Simulation summary

r2SCAN meta-GGA gives Ba₄In₆O₁₃ (space group No. 45) a volume of 16 Å³ per atom. As measured, it has a volume of 15.51 Å³/atom (diffraction).